Computed values

1. orthorhombic calcium titanium lead oxide (Ca$_{2}$TiPbO$_{6}$) in Amm2: DFT (r2SCAN) (remark: doubtful) effective mass of electrons 0.66 m_0
2. rhombohedral AgBrIRb in R3m: DFT (PBE) heat of formation -0.99 eV per atom
3. indium aluminum gallium selenide (In$_{3}$AlGa$_{2}$Se$_{6}$), free-standing 2D crystal, strained +2.4% along both in-plane axes: PW91 effective mass of electrons 0.18 m_0
4. B2 CoFe in Pm-3m, at 6 GPa: DFT (PBEsol) net spin moment 2.21 μB/atom [measured: CoFe (CsCl type (B2), Pm-3m) at ambient pressure: saturation moment per atom = 2.35 μB (atomically ordered)]
5. monoclinic CuLaSTe in P2$_{1}$/c, biaxial ε$_{∥}$ = +1.5%, (010) plane: DFT (r2SCAN) direction-averaged hole mass m$_{h}$ (harmonic mean) 0.515 m_0, strain energy E$_{s}$ 3.368 meV per atom, mean in-plane stress (negative in compression) 1.565 GPa
6. zinc-blende SZn, biaxial ε$_{∥}$ = +2.4%, (001) plane: DFT (PBE) D$_{calc}$ 3.934 g/cm^3, mean nearest-neighbour distance 2.374 Å, minimum first-shell coordination distance d$_{min}$ of Zn 2.374 Å, maximum distance from Zn to its first-shell neighbors 2.374 Å, ε$_{⊥}$ (normal to the (001) plane) -2.816 % [measured: unstrained SZn (sphalerite, F-43m): density = 4 g/cm³ (specific gravity)]
7. triclinic cadmium mercury zinc sulfide (CdHgZn$_{2}$S$_{4}$) in P1, P1 site ordering, fraction of unlike pairs = 58%: DFT (PBE) calculated band gap 0.99 eV
8. trigonal indium gallium aluminum phosphide (InGaAlP$_{3}$) in P3m1: DFT (PBEsol) mean atomic volume 21.9 A^3/atom
9. rhombohedral Al$_{2}$AsSb in R3m: DFT (PBEsol) (remark: without LO-TO splitting) maximum zone-center phonon frequency (no LO-TO splitting) 356 cm⁻¹
10. monoclinic GeN$_{4}$SiSn in Cm, (001) plane strained biaxially by +1%, remaining dimensions unchanged: PBE0@PBE calculated minimum direct band gap 2.902 eV
11. orthorhombic As$_{2}$Cl$_{2}$Na$_{3}$V in Fmm2, 1 GPa: SCAN direction-averaged hole mass m$_{h}$ (harmonic mean) 0.486 m_0
12. tetragonal GeSi in I$\bar{4}$m2: Tersoff (force field) mean atomic volume 21.3 A^3/atom
13. tetragonal Ge$_{3}$Si in P$\bar{4}$m2: DFT (PBE) mean atomic volume 22.8 A^3/atom
14. monoclinic scandium aluminum indium nitride (Sc$_{8}$AlInN$_{10}$) in P2/m, biaxial ε$_{∥}$ = +3%, (001) plane: PET-MAD-S 1.6 (machine-learned potential) strain energy E$_{s}$ 28.43 meV per atom, mean in-plane stress (negative in compression) 12.98 GPa
15. cubic indium aluminum nitride (In$_{3}$AlN$_{4}$) in P$\bar{4}$3m: DFT (PBE) calculated minimum direct band gap 0.445 eV
16. bismoclite (BiClO), 2 GPa: PBE+D3(BJ) mean atomic volume 18.1 A^3/atom [measured: BiClO (P4/nmm) at ambient pressure: volume = 18.49 Å³/atom (293 K, diffraction)]